First-principles data

| Compound | Space group | System | measured | Method | Computed direct band gap [eV] |
|---|---|---|---|---|---|
| Ge9Si | I-4m2 | +3.6% shear strain between [001] and [100] | - | HSE06 | 0.796 |
| Se | P3121 | - | smallest direct gap 1.95 eV (at an unstated temperature) | PBE+D4 | 0.473 |
| β-quartz SiO2 | - | biaxial ε_∥ = +1%, (11-20) plane | unstrained SiO2 (P42/mnm): optical gap 8.75 eV (single crystal, 290 K, optical absorption threshold) | r2SCAN | 6.407 |
| m-HfO2 | - | biaxial ε_∥ = -2.4%, (001) plane | unstrained HfO2 (monoclinic, P21/c): smallest direct gap 5.61 eV (powder, 300 K, diffuse reflectance) | PBEsol | 4.097 |
| anatase TiO2 | I41/amd | - | smallest direct gap 3.98 eV (anatase, experiment quoted from earlier work) | GW (G₀W₀@PBE) | 3.944 |
| Pd3P2S8 | P-3m1 | biaxial ε_∥ = -1%, (0001) plane | - | PBE0@PBE | 3.445 |
| ZrGeO4 | Cmmm | under an applied pressure of 1.5 GPa | - | PBEsol | 1.371 |
| B-Ta2O5 | - | - | Ta2O5 (Amm2): band gap 4.0 eV (powder, diffuse reflectance) | mBJ | 4.569 |